Calculated properties

With PBE, we obtain for orthorhombic Ni<sub>6</sub>GaBi (Pmm2, #25) a volume of 12.8 Å³ per atom.
With r2SCAN, we obtain for tetragonal BaSnO<sub>2</sub> (P4mm, #99) (-1.5% biaxial strain in the (001) plane) a volume of 18.7 Å³ per atom.
Calculations on cubic PbMgFeH<sub>6</sub> (F-43m, #216) with PBEsol yield a volume of 9.1 Å³ per atom.
Calculations on monoclinic MnFe<sub>5</sub> (P2/m, #10) (+0.5% biaxial strain in the (010) plane) with MEAM (force field) yield a volume of 11.9 Å³ per atom.
Calculations on multilayer Ti<sub>3</sub>C<sub>2</sub> MXene (at 6 GPa) with PET-OMat-S (machine-learned potential) yield a volume of 11.9 Å³ per atom.
Calculations on tetragonal KLaHfO<sub>4</sub> (P4/nmm, #129) with PBEsol yield a volume of 15.4 Å³ per atom.
Calculations on hexagonal WMoS<sub>2</sub>Se<sub>2</sub> (P-6m2, #187) (-1% biaxial strain in the (0001) plane) with GFN1-xTB (tight binding) yield a volume of 17.9 Å³ per atom.
With MACE-MPA-0 (machine-learned potential), we obtain for trigonal ScGaAl<sub>2</sub>O<sub>6</sub> (P-3m1, #164) a volume of 10.3 Å³ per atom.
Calculations on half-Heusler YPtBi (+2% uniaxial strain along [111]) with RPBE yield a volume of 26.3 Å³ per atom.
Calculations on PbSiGe2 (P-4m2) with rev-vdW-DF2 yield a volume of 27.0 Å³ per atom.
With MACE-MPA-0 (machine-learned potential), we obtain for tetragonal NbZrCrN<sub>3</sub> (I4mm, #107) a volume of 10.9 Å³ per atom.
Calculations on rock salt LaSb (Fm-3m, #225) with PBEsol yield a volume of 33.6 Å³ per atom. Measurements on it find a volume of 34.35 Å³/atom (diffraction).
Calculations on tetragonal ordered Ta<sub>1.5</sub>Nb<sub>0.5</sub>S<sub>5</sub> (P4mm, #99) with PBE yield a volume of 34.4 Å³ per atom.
With PBEsol, we obtain for tetragonal In<sub>2</sub>BP<sub>2</sub>As (I-4m2, #119) a volume of 20.8 Å³ per atom.
Calculations on tetragonal Ta<sub>2</sub>O<sub>5</sub> (I4/mmm, #139) with SCAN yield a volume of 18.7 Å³ per atom. Experimentally, Ta2O5 (Pmmm) has a volume of 12.73 Å³/atom (diffraction).
With r2SCAN, we obtain for monoclinic BaBiO<sub>3</sub> (C2/m, #12) (-0.5% uniaxial strain along [010]) a volume of 16.5 Å³ per atom. Experiment gives unstrained BaBiO3 (C2/m) a volume of 16.35 Å³/atom (diffraction).
With PW91, we obtain for cubic CsO<sub>4</sub>Cl (F-43m, #216) a volume of 20.9 Å³ per atom. As measured, it has a volume of 21.01 Å³/atom (diffraction).
Calculations on orthorhombic CuBiNb<sub>2</sub>O<sub>6</sub> (Pmm2, #25) with PBEsol yield a volume of 11.9 Å³ per atom.
With r2SCAN, we obtain for trigonal Au<sub>2</sub>In<sub>6</sub>Sn (P-3m1, #164) (P3m1 order with 17% unlike pairs) a volume of 25.8 Å³ per atom.
Calculations on tetragonal MnFeCo<sub>3</sub>Ni<sub>3</sub> (P4mm, #99) (+1.5% biaxial strain in the (001) plane) with SevenNet-l3i5 (machine-learned potential) yield a volume of 11.1 Å³ per atom.
Calculations on hexagonal ordered Ta<sub>0.5</sub>Nb<sub>0.5</sub>P (P-6m2, #187) (at 16 GPa) with r2SCAN yield a volume of 14.8 Å³ per atom.
Calculations on ZnO with PBE+D3(BJ) yield a volume of 12.1 Å³ per atom. In experiments on it, the volume is 11.90 Å³/atom (298 K, diffraction).
Calculations on monoclinic Mn<sub>4</sub>GaAlB<sub>4</sub> (C2/m, #12) (+1.5% biaxial strain in the (010) plane) with PBE yield a volume of 9.4 Å³ per atom.
With PBE, we obtain for tetragonal KLiTe (P4/nmm, #129) (-1% biaxial strain in the (001) plane) a volume of 30.0 Å³ per atom. Measurements on unstrained KLiTe (P4/nmm) find a volume of 30.12 Å³/atom (diffraction).
Calculations on orthorhombic Na<sub>4</sub>AgF<sub>3</sub>Br<sub>2</sub> (Immm, #71) with PET-MAD-S 1.6+D3(BJ) (machine-learned potential) yield a volume of 17.8 Å³ per atom.
Calculations on tetragonal ordered Sc<sub>0.8</sub>Al<sub>0.2</sub>N (I4/mmm, #139) with SevenNet-l3i5+D3(BJ) (machine-learned potential) yield a volume of 10.7 Å³ per atom.
Calculations on monoclinic NiP<sub>2</sub> with r2SCAN yield a volume of 14.6 Å³ per atom. As measured, it has a volume of 14.59 Å³/atom (diffraction).
With PET-OMat-S (machine-learned potential), we obtain for monoclinic CaMnO<sub>2</sub> (C2/m, #12) a volume of 12.7 Å³ per atom.
Calculations on alpha-quartz SiO<sub>2</sub> (P3<sub>2</sub>21, #154) (+2% uniaxial strain along [0001]) with Vashishta (force field) yield a volume of 12.7 Å³ per atom. Experiment gives unstrained SiO2 (P3121) a volume of 12.58 Å³/atom (diffraction).
Calculations on rhombohedral ordered Cd<sub>0.5</sub>Zn<sub>0.5</sub>Te (R3m, #160) with PET-MAD-S 1.6 (machine-learned potential) yield a volume of 31.8 Å³ per atom.
Calculations on rhombohedral Li<sub>2</sub>TaSbO<sub>6</sub> (R-3, #148) with PBE yield a volume of 10.8 Å³ per atom.
Calculations on rhombohedral Si<sub>7</sub>C<sub>3</sub> (R3m, #160) (-1.5% biaxial strain in the (0001) plane) with MEAM (force field) yield a volume of 13.7 Å³ per atom.